Calculated properties

Compound, Space group, expt., Functional, Result
cubic LiRuGa2, "Fm-3m, no. 225", a = 6.077 Å (diffraction), r2SCAN, ρ_calc 7.604 g/cm^3; mean nearest-neighbour distance 2.599 angstrom; lattice parameter a 6.001 angstrom; mean distance d_avg of the 8 nearest atoms from the Ru site 2.599 angstrom
orthorhombic PtHg5, "Cmmm, no. 65", -, PBEsol, ρ_calc 16.58 g/cm^3; mean nearest-neighbour distance 2.982 angstrom; lattice parameter a 4.302 angstrom; length of lattice vector b 13.50 angstrom; lattice parameter c 4.132 angstrom; mean distance d_avg of the 12 nearest atoms from the Hg site 3.058 angstrom